According to LAK, MoTlCl6 in Fm-3m (remark: doubtful: it includes the strain energy of another functional's geometry) has a formation energy of -1.09 eV/atom.
According to vdW-DF3-opt2, NaAlSTe in No. 24 (remark: doubtful: it includes the strain energy of another functional's geometry) has a formation energy of -0.98 eV/atom.
According to rVV10, Sc₄AsS₄ in No. 12 (remark: doubtful: it includes the strain energy of another functional's geometry) has a formation energy of -1.91 eV/atom.
At the r2SCAN+SOC level, Nb₂Ge in No. 140 (remark: doubtful: it includes the strain energy of another functional's geometry) shows a formation energy of -0.43 eV/atom.
According to DFT (LDA), TiWO₅ in No. 15 (remark: doubtful: it includes the strain energy of another functional's geometry) has a formation energy of -2.83 eV/atom.
At the AM05 level, Sr₂In₆Cd in No. 164 (remark: doubtful: it includes the strain energy of another functional's geometry) shows a formation energy of -0.36 eV/atom.
According to vdW-DF2, Sr₃Zr₂O₇ in No. 139 (remark: doubtful: it includes the strain energy of another functional's geometry) has a formation energy of -3.57 eV/atom.
At the DFT (r2SCAN) level, La₂CrAlO₆ in No. 123 (remark: not the ground state) shows a formation energy of -3.37 eV/atom.
At the hybrid DFT (HSE06) level, Co₆PdPt₃Ni₄ in No. 1 (remark: doubtful: it includes the strain energy of another functional's geometry) shows a formation energy of -0.26 eV/atom.
According to r2SCAN+rVV10, SnMoSe₄ in No. 10 (remark: doubtful: it includes the strain energy of another functional's geometry) has a formation energy of -0.37 eV/atom.
At the DFT-PBEsol level, caesium hexafluorouranate(V) in No. 148 shows a formation energy of -3.43 eV/atom. Experimentally, it has a formation enthalpy of -2739 kJ/mol (298.15 K, solution calorimetry).
At the PET-OMat-S (machine-learned potential) level, Mo₂Mn₂FeCoGa₂ in No. 115 shows a formation energy of -0.07 eV/atom.
At the hybrid DFT (HSE06) level, ordered Zr₀.₇₅Ti₀.₂₅Se₂ in No. 65 shows a formation energy of -1.31 eV/atom.
According to DFT-PBEsol, Pt4NiAg in P4/mmm (spins ferromagnetic) has a formation energy of -0.02 eV/atom.
According to hybrid DFT (HSE06), PbCdSn₂TeSe₃ in No. 69 (remark: doubtful: it includes the strain energy of another functional's geometry) has a formation energy of -0.44 eV/atom.
According to RPA@PBEsol, PtCo₇ in No. 187 (remark: doubtful: it includes the strain energy of another functional's geometry) has a formation energy of -0.06 eV/atom.